PBEsol run on FeInNV2 (No. 123), spin-parallel state finished: average volume per atom = 12.1 A^3/atom
r2SCAN+rVV10 run on CdI2-type hafnium(IV) selenide, uniaxial strain ∥ [1-100]: +3% finished: average volume per atom = 25.7 A^3/atom
HSE06 run on MoRh8Ta (No. 65), +1% isotropic strain within the (001) plane finished: average volume per atom = 14.2 A^3/atom
PBEsol run on lithium hexahydridoplatinate(IV) (No. 225) finished: average volume per atom = 8.0 A^3/atom
PBEsol run on AlNbRu4 (No. 216) finished: average volume per atom = 14.9 A^3/atom
r2SCAN run on LiLa2RuO6 (C2/m), -3.6% biaxial strain in the (001) plane finished: average volume per atom = 11.6 A^3/atom; vs expt.: unstrained LiLa2RuO6 (P21/c): volume = 12.20 Å³/atom (diffraction)
PBEsol run on Mg2ZnBN3 (P63/mmc), -1.5% biaxial strain in the (0001) plane finished: average volume per atom = 11.8 A^3/atom
PBEsol run on Al2C3Hf5 (No. 166) finished: average volume per atom = 15.5 A^3/atom
MACE-MPA-0 (machine-learned potential) run on Sr2MgGa2As4 (C2/m) finished: average volume per atom = 24.3 A^3/atom
PBEsol run on FeTi2Si2 (P4/mbm), +0.5% biaxial strain in the (100) plane finished: average volume per atom = 13.7 A^3/atom
PET-OMat-S (machine-learned potential) run on Co4NbTi5 (No. 123) finished: average volume per atom = 14.1 A^3/atom
r2SCAN run on C2MoTa (No. 187) finished: average volume per atom = 10.9 A^3/atom
rVV10 run on carbon dioxide (No. 205), external pressure of 4 GPa finished: average volume per atom = 11.6 A^3/atom; vs expt.: CO2 (Pa-3) at ambient pressure: volume = 14.82 Å³/atom (150 K, diffraction)
MACE-MPA-0 (machine-learned potential) run on Ba2PbRuS6 (No. 123) finished: average volume per atom = 25.9 A^3/atom
optB88-vdW run on Au2La3Sn4 (No. 12) finished: average volume per atom = 28.5 A^3/atom
PET-OMat-S+D3(BJ) (machine-learned potential) run on C4H10N4Te2 (No. 2), external pressure of 4 GPa finished: average volume per atom = 9.4 A^3/atom
SevenNet-0 (machine-learned potential) run on Ag4Cd2SiGeS8 (Pm), +2% biaxial strain in the (001) plane finished: average volume per atom = 23.7 A^3/atom
r2SCAN run on Cu3AsS4 (Pmn21) finished: average volume per atom = 18.1 A^3/atom; vs expt.: volume = 18.46 Å³/atom (diffraction)
r2SCAN+D3(BJ) run on Pt3S3SeTe2 (No. 156) finished: average volume per atom = 20.7 A^3/atom
PET-MAD-S 1.6 (machine-learned potential) run on Hg2SSe3Zn2 (No. 156), +0.8% isotropic strain within the (0001) plane finished: average volume per atom = 25.5 A^3/atom
r2SCAN run on Al3Cu6NbTi2 (No. 123), -1% isotropic strain within the (001) plane (remark: doubtful) finished: average volume per atom = 13.5 A^3/atom
r2SCAN run on Cr5W2 (No. 139) finished: average volume per atom = 12.7 A^3/atom
PBEsol run on F5GaHg (No. 71) finished: average volume per atom = 15.0 A^3/atom
mBEEF run on Ca2Au4GaGe3 (P-4m2), at 8 GPa finished: average volume per atom = 18.6 A^3/atom
r2SCAN+D3(BJ)-ATM run on C4TaTi5 (No. 156) finished: average volume per atom = 12.3 A^3/atom
r2SCAN run on chalcopyrite ZnSnAs2 (I-42d), +0.75% biaxial strain in the (001) plane finished: average volume per atom = 25.5 A^3/atom; vs expt.: unstrained ZnSnAs2 (I-42d): volume = 25.04 Å³/atom (diffraction)
rigid-ion Morse (force field) run on GeO8Si3 (No. 10) finished: average volume per atom = 8.6 A^3/atom
r2SCAN run on K2AgCl (Cmcm) finished: average volume per atom = 33.9 A^3/atom
r2SCAN+rVV10 run on CH8N4O4Te (No. 2), -1% isotropic strain within the (100) plane finished: average volume per atom = 9.0 A^3/atom
PET-OMat-S (machine-learned potential) run on calcium fluoride hydride (No. 129) finished: average volume per atom = 13.8 A^3/atom
r2SCAN run on As2Ba3OZn (No. 123) finished: average volume per atom = 33.3 A^3/atom
r2SCAN run on InO4ScZn (No. 160), +1% isotropic strain within the (0001) plane finished: average volume per atom = 12.8 A^3/atom